Calculated properties

BEEF-vdW predicts that Pt (#225) has a bulk modulus of 217 GPa. As measured, it has a bulk modulus of 288.4 GPa (extrapolated to 0 K).

vdW-DF-cx gives TiBe12 (I4/mmm) a bulk modulus of 122 GPa. Experiment gives TiBe12 (I4/mmm) a bulk modulus of 136 GPa (ceramic, ultrasonic velocity).

r2SCAN, Reuss's bound, as under hydrostatic pressure gives TiOCl (#59) a bulk modulus of 17 GPa. As measured, TiOCl (Pmmn) has a bulk modulus of 31 GPa (orthorhombic layered oxyhalide, ambient-pressure phase, 300 K, synchrotron x-ray powder diffraction).

LAK gives L12 FeNi3 (Pm-3m) a bulk modulus of 175 GPa.

AM05 predicts that perovskite KZnF3 (Pm-3m) has a bulk modulus of 75 GPa. In the lab, KZnF3 (Pm-3m) shows a bulk modulus of 79.97 GPa (cubic perovskite, 295 K, adiabatic, from single-crystal elastic constants, ultrasonic pulse).

BEEF-vdW predicts that trigonal Bi2Mg3 has a bulk modulus of 34 GPa. Experimentally, Bi2Mg3 (P-3m1) has a bulk modulus of 38.4 GPa (resonant ultrasound spectroscopy).

MS2 gives BaMnF4 (Cmc21) a bulk modulus of 57 GPa.

LAK, Reuss's bound, as under hydrostatic pressure predicts that PbBrF (#129) has a bulk modulus of 39 GPa.

BEEF-vdW gives BiMn2O5 (Pbam) a bulk modulus of 123 GPa. When it is measured, the bulk modulus is 138 GPa (synchrotron powder XRD in diamond anvil cell).

PBE+D3 gives rock-salt HfN (Fm-3m) a bulk modulus of 278 GPa. Measurements on it find a bulk modulus of 260 GPa.

BEEF-vdW predicts that CuCs2Cl4 (#62) has a bulk modulus of 11 GPa. Experimentally, it has a bulk modulus of 15 GPa.

BEEF-vdW predicts that CoS2 (#205) has a bulk modulus of 107 GPa. Experiment gives it a bulk modulus of 118.3 GPa (cattierite, single crystal, linear P-V fit to 3.6 GPa, static compression).

HSEsol predicts that C15 Al2Ca has a bulk modulus of 60 GPa. Experiment gives it a bulk modulus of 47 GPa.

r2SCAN0, Reuss's bound, as under hydrostatic pressure predicts that 1T-TiSe2 has a bulk modulus of 16 GPa.

r2SCAN+D4 predicts that cubic perovskite MgKF3 has a bulk modulus of 79 GPa. Measurements on it find a bulk modulus of 75.1 GPa (adiabatic).

BEEF-vdW predicts that NiSO4·H2O (C2/c) has a bulk modulus of 59 GPa. Experimentally, it has a bulk modulus of 60 GPa (monoclinic kieserite type (alpha), high-pressure crystallography).